Simulation summary

Q: What does DFT-PBEsol give for NiCoWMo [P4/nmm, tetragonal] (superlattice with 1/1 periodicity)?
A: The volume per atom is 12.7 Å3/atom.

Q: What does PET-OMat-S (machine-learned potential) give for GaRhMo$_{6}$ [Pm$\bar{3}$, cubic]?
A: The volume per atom is 15.3 Å3/atom.

Q: What does DFT-PBEsol give for Zr2TaAu [P4/mmm]?
A: The volume per atom is 19.4 Å3/atom.

Task: estimate the LAK result for L12 Pt3Sn [Pm-3m].
Answer: volume per atom 17.0 Å3/atom
Experiment gives it a volume of 16.00 Å³/atom (diffraction).